RuNiSi2 in P4/mmm by PET-OMat-S (machine-learned potential) => lowest zone-center optical phonon frequency (negative if imaginary) 108.3 1/cm
potassium sulphide in Fm-3m by DFT-PBEsol => bulk modulus K 21 GPa
zircon-type ZrSiO4, at p = 10 GPa by DFT-PBEsol => elastic stiffness coefficient c33 517.1 GPa, elastic stiffness coefficient c44 111.4 GPa, Poisson's ratio from the Hill-averaged bulk and shear moduli 0.321, aggregate compressional wave velocity V_P 9.257 km/s, S-wave velocity of the polycrystalline material 4.750 km/s, elastic-constant Debye temperature T_D 723.8 K [measured: ZrSiO4 (zircon, I41/amd) at ambient pressure: C33 = 489.6 GPa, C44 = 113.3 GPa, Poisson's ratio = 0.25 (298 K), longitudinal speed of sound = 8.935 km/s (single crystal, 298 K, Hill average from single-crystal elastic constants, ultrasonic pulse), transverse speed of sound = 4.828 km/s (single crystal, 298 K, Hill average from single-crystal elastic constants, ultrasonic pulse), Debye temperature = 725 K (from elastic constants)]
Ag1 Al1 Cu1 in P3m1 by DFT-PBEsol => elastic-constant Debye temperature T_D 313.1 K
cubic barium fluoride in Fm-3m, -2.4% [001] uniaxial strain by PET-OMat-S+D3(BJ) (machine-learned potential) => V/N 20 Å³ per atom [measured: unstrained BaF2 (Fm-3m): volume = 19.86 Å³/atom (diffraction)]
zircon-type LuVO4 in I41/amd by PET-OMAD-S (machine-learned potential) => arithmetic mean of the Voigt and Reuss shear moduli 48.61 GPa, E_VRH 127.3 GPa, elastic stiffness coefficient c11 194.7 GPa, elastic stiffness coefficient c12 61.23 GPa, elastic stiffness coefficient c13 60.23 GPa, elastic stiffness coefficient c33 256.8 GPa
zincblende boron phosphide, biaxially strained by +1.5% in the (110) plane, cell otherwise fixed by DFT-r2SCAN => orientationally averaged effective hole mass (harmonic average) 0.267 m_0, elastic strain energy 7.114 meV/atom, ⟨σ_∥⟩ (tension positive) 6.512 GPa
cubic antiperovskite Ca3PbO by DFT-PBE => V/N 23 Å³ per atom [measured: volume = 22.77 Å³/atom (diffraction)]
alpha-ThSi2-type lanthanum disilicide in I4_1/amd by DFT-r2SCAN => electronic density of states near the Fermi level (within about 0.2 eV) 0.475 states/eV per atom
Heusler TiCu2In in Fm-3m by PET-OMAD-S (machine-learned potential) => V/N 15 Å³ per atom [measured: volume = 15.05 Å³/atom (diffraction)]
tetragonal lanthanum vanadate in I4_1/amd by DFT-PBEsol => bulk modulus K 117 GPa [measured: LaVO4 (I41/amd): bulk modulus = 93 GPa (nanostructure, high-pressure XRD)]
CoOsAl2 in P4/mmm by DFT-PBEsol => V/N 13 Å³ per atom
Na7LiO4 in P-43m by DFT-PBE (remark: doubtful: the cell and its end members may not have kept one structure) => mixing energy relative to Li2O and Na2O in the Fm-3m structure 43.85 meV/atom
Ga1 In1 N2 in P-4m2 by MS2 => calculated E_g 0.3 eV [measured: In0.5Ga0.5N (alloy, wurtzite, P63mc): band gap = 1.75 eV (film, 295 K, optical absorption)]
Ge2 Ru1 W1 in Fm-3m by DFT-PBE => V/N 15 Å³ per atom
N3 Nb2 V1 in P-6m2 by PET-OMAD-S (machine-learned potential) => V/N 10 Å³ per atom
cubic nickel diphosphide in Pa-3 by DFT-PBEsol => unit-cell parameter a 5.398 Å, theoretical density 5.095 g/cc, average distance from each atom to its closest neighbor 2.210 Å [measured: a = 5.483 Å (pyrite, 298 K), density = 4.7 g/cm³ (pyrite)]
NbP in I41md by PET-OMAD-S (machine-learned potential) (remark: without LO-TO splitting) => highest phonon wavenumber at q = 0 (without LO–TO splitting) 372 1/cm [measured: highest zone-centre phonon = 391 cm⁻¹ (single crystal, Raman at room temperature)]
β-lithium nitride, +1.5% [1-100] uniaxial strain by PBE+D4 => calculated E_g 1.3 eV [measured: unstrained Li3N (P6/mmm): band gap = 2.2 eV (300 K)]
Ga1 Ti2 in P6_3/mmc by DFT-PBEsol => electrical resistivity at 300 K 61 μΩ cm
Al1 Ga1 N2 in P4/mmm, -1% [001] uniaxial strain by optB88-vdW => V/N 9 Å³ per atom
K4 Mg4 P1 Sb3 in I4mm by PET-OMAD-S (machine-learned potential) => arithmetic mean of the Voigt and Reuss shear moduli 14.87 GPa, E_VRH 36.56 GPa, maximum zone-centre phonon frequency ω_max of the modelled cell 291.9 1/cm, mixing energy relative to KMgSb and KMgP in the P4/nmm structure 12.4 meV/atom, Poisson's ratio from the Hill-averaged bulk and shear moduli 0.229, aggregate compressional wave velocity V_P 3.734 km/s
Ca2 N2 Zn1 in I4/mmm by PET-OMat-S (machine-learned potential) => formation energy per atom -0.8 eV per atom [measured: formation enthalpy = -378.9 kJ/mol, or -0.7854 eV/atom (powder, high-temperature oxide melt drop solution calorimetry)]
C1 P1 Zr2 in P-3m1 by DFT-r2SCAN => lowest zone-center optical phonon frequency (negative if imaginary) 168.6 1/cm, phonon-limited basal-plane resistivity at 300 K 105.7 μΩ cm, c-axis ρ_e-ph at 300 K 127.9 μΩ cm, electron-phonon coupling parameter 1.587, electronic mean free path ℓ at 300 K 1.732 nm
In1 Pd1 in Pm-3m by SevenNet-0 (machine-learned potential) => V/N 18 Å³ per atom
K1 Sc1 Te2 in R-3m by PET-MAD-S 1.6 (machine-learned potential) (remark: doubtful) => mean phonon thermal conductivity κ_ph at a temperature of 300 K 3.858 W m-1 K-1, phonon thermal conductivity κ_ph in the plane normal to c at 300 K 4.268 W m-1 K-1, lattice contribution to the c-axis thermal conductivity at 300 K 3.038 W m-1 K-1, directionally averaged lattice thermal conductivity at 300 K without isotope scattering 3.937 W m-1 K-1
HfSe2 in P21/c by DFT-PBEsol => average Se-site bond length (first coordination sphere) 2.707 Å
CsCl-type LuAu by DFT-r2SCAN => elastic-constant Debye temperature T_D 207.3 K
half-Heusler ScAuSn by DFT-PBEsol (remark: doubtful: the gap is so narrow that the bands may be crossed or inverted) => calculated direct gap E_g,dir 1.385 eV
Bi2 Ga2 In1 P1 in I-4m2 by DFT-PBEsol => calculated E_g 0.0 eV
rocksalt scandium monosulfide in Fm-3m by optB88-vdW => electronic density of states near the Fermi level (within about 0.4 eV) 0.498 states/eV per atom
In2GaN3 in I4/mmm by DFT-r2SCAN => electron band mass 0.10 m_0